DFT results

According to rVV10, VOCl (vanadium oxymonochloride) in Pmmn, orthorhombic (biaxial ε∥ = +0.75%, (001) plane) has a mean atomic volume of 17 Å3/atom. Measurements on unstrained VOCl (Pmmn) find a volume of 16.44 Å³/atom (diffraction).
At the GGA-PBEsol level, W3GaN in Pm-3m (-3.6% uniaxial strain along [001]) shows a density ρ of 15.82 g cm⁻³, a mean NN distance of 2.180 angstrom, a minimum first-shell coordination distance d_min of N of 1.968 angstrom, a distance from N to its farthest first-shell neighbor of 2.058 angstrom and a mean transverse normal strain of 0.788 %.
At the GGA-PBE level, L11 CuNi (remark: doubtful) shows a DOS near EF (about ±0.2 eV) of 0.840 states/eV per atom.
At the GFN1-xTB (tight binding) level, Ge3Si2C in Imm2 shows a mean atomic volume of 19 Å3/atom.
At the r2SCAN meta-GGA level, CoCs2Li3O4 in Ibam, orthorhombic shows a maximum local spin moment of 2.880 Bohr magnetons.
According to GGA-PBEsol, CuSe2 in Pnnm (+0.8% biaxial strain in the (001) plane) has a unit cell dimension a of 5.014 angstrom, a lattice parameter b of 6.161 angstrom, a c-axis lattice parameter of 3.690 angstrom, a density ρ of 6.454 g cm⁻³, a mean NN distance of 2.419 angstrom and a minimum first-shell coordination distance d_min of Se of 2.367 angstrom. Experiment gives CuSe2 (Pnnm) a = 5.103, b = 6.292, c = 3.812 Å (diffraction, on the paper's own axes).
At the HSE06 hybrid DFT level, Li3NbO4 in Pnma shows a computed direct gap Eg,dir of 6.818 eV.
According to PBE+D3(BJ), AgGaSSe in P3m1, trigonal has a mean atomic volume of 24 Å3/atom.